Computed values

KLaZr2O6 (space group #25) by mBJ -> calculated smallest direct gap 3.788 eV
2H-SiC, uniaxial strain ε = +2.4% along [1-100] by GW (G₀W₀@PBE) -> calculated smallest direct gap 4.782 eV; vs expt.: unstrained SiC (3C, F-43m): smallest direct gap = 6.0 eV (298 K)
MoS2, free-standing 2D crystal, in-plane uniaxial ε = +1.6%, ⊥ shortest lattice translation, other dimensions kept constant by GFN1-xTB (tight binding) -> calculated smallest direct gap 1.320 eV
TaMnCoAl (space group #216) by DFT (LDA) (remark: doubtful: the gap is so narrow that the bands may be crossed or inverted) -> calculated smallest direct gap 0.073 eV
ordered Ge0.5Si0.5O2 (space group #30) by GW (G₀W₀@PBE) -> calculated smallest direct gap 5.862 eV
ordered CdTe0.75Se0.25 (space group #215), biaxially strained by +1.5% in the (111) plane by PW91 -> calculated smallest direct gap 0.531 eV
In3ScAl2N6 (space group #157), in the In3Al2GaN6 lattice by DFT-PBEsol -> calculated smallest direct gap 1.294 eV
Y2ScIn3N6 (space group #5), uniaxial strain ε = +2.4% along [001] by GLLB-SC -> calculated smallest direct gap 2.346 eV
ordered In0.5Ga1.5O3 (space group #8), uniaxial strain ε = +2.4% along [001] by GLLB-SC -> calculated smallest direct gap 3.730 eV; vs expt.: In0.5Ga1.5O3 (alloy, monoclinic beta-Ga2O3 type (dominant), C2/m): band gap = 4.55 eV (film)
LiBiO3 (space group #148) by HSE06@PBE -> calculated smallest direct gap 2.572 eV; vs expt.: LiBiO3 (Pccn): optical gap = 1.7 eV (diffuse reflectance)
rutile-type CaBr2 by GW (G₀W₀@LDA) -> calculated smallest direct gap 6.608 eV
HfO2 (space group #137), under uniaxial strain of +2% in the [001] direction, other dimensions fixed by GW (G₀W₀@PBE) -> calculated smallest direct gap 6.259 eV; vs expt.: unstrained HfO2 (phase not stated): smallest direct gap = 5.9 eV
double perovskite Ba2YNbO6, biaxially strained by +1.5% in the (001) plane by DFT (r2SCAN) -> calculated smallest direct gap 3.414 eV; vs expt.: unstrained Ba2YNbO6 (Fm-3m): band gap = 3.8 eV (powder, diffuse reflectance)
wurtzite CuI by hybrid DFT (HSE06) -> calculated smallest direct gap 2.096 eV; vs expt.: CuI (F-43m): band gap = 2.94 eV (300 K, direct)
NaHS (space group P21/m) by hybrid DFT (HSE06) -> calculated smallest direct gap 4.465 eV
anti-CdCl2-type Cs2O, biaxially strained by -1.5% in the (0001) plane by HSE06@PBE -> calculated smallest direct gap 2.945 eV; vs expt.: unstrained Cs2O (R-3m): smallest direct gap = 2.2 eV (powder, 4.2 K, optical absorption)
Sb4S3Se3 (space group Pmc21), +3.6% uniaxial strain along [001] by HSE06@PBE (remark: doubtful: the step to a band edge, which was taken from another method's bands, may not hold here) -> calculated smallest direct gap 1.401 eV; vs expt.: Sb4S3Se3 (alloy, Pnma): band gap = 1.33 eV (nanostructure, optical absorption)
Hg3Zn3S5Se (space group P3m1), +2% biaxial strain in the (0001) plane, other dimensions held by hybrid DFT (HSE06) -> calculated smallest direct gap 0.644 eV
GaTe, free-standing 2D crystal by DFT (r2SCAN) -> calculated smallest direct gap 2.277 eV
In3GaTe2Se2 (space group #22) by LAK -> calculated smallest direct gap 0.412 eV
Nb2O5 (space group #65), under uniaxial strain of +2% in the [001] direction, other dimensions fixed by DFT-PBE -> calculated smallest direct gap 1.990 eV; vs expt.: unstrained Nb2O5 (orthorhombic, Pbam): band gap = 3.5 eV
AgYOS (space group #25) by HSEsol -> calculated smallest direct gap 2.070 eV
alpha-quartz SiO2 (space group P3221) by PBE+D4 -> calculated smallest direct gap 6.573 eV; vs expt.: SiO2 (P42/mnm): optical gap = 8.75 eV (single crystal, 290 K, optical absorption threshold)
rock-salt NaF (space group Fm-3m) by HSE06@PBE -> calculated smallest direct gap 8.941 eV; vs expt.: band gap = 11.5 eV